Crystal & Space group & Case & Functional & Remark & Result & experimental value \\
\hline
Ga2B2P3Sb & R3m & - & TASK & - & effective mass of electrons 0.22 m_0 & - \\
NiPtCuAl₃ intermetallic & No. 25 & under 7.5 GPa & AM05 & - & DOS within ~0.2 eV of EF 0.427 states/eV per atom & - \\
rock salt calcium oxide & - & - & HSE & - & average volume per atom 13.8 Å³/atom & volume = 13.92 Å³/atom (300 K, diffraction) \\
Ga₇P₄As₃ & No. 160 & - & TASK & - & mh* (harmonic average over directions) 0.250 m_0 & - \\
barium hafnium zirconium oxide (Ba₂Hf₂ZrO₈) & No. 12 & - & TASK & doubtful & mh* (harmonic average over directions) 2.874 m_0 & - \\
UCoGa₅ intermetallic & No. 123 & - & LDA & - & magnetization M 0.00 μB/atom & - \\
Pt2Mo-type VNi₂ & No. 71 & - & MEAM (force field) & doubtful: it relaxed to a cell whose proportions differ from the given one's by over 8% & average volume per atom 12.1 Å³/atom & volume = 11.57 Å³/atom (diffraction) \\
C₂₀H₁₄MnS₁₀ & No. 2 & - & rVV10 & - & average volume per atom 13.1 Å³/atom & - \\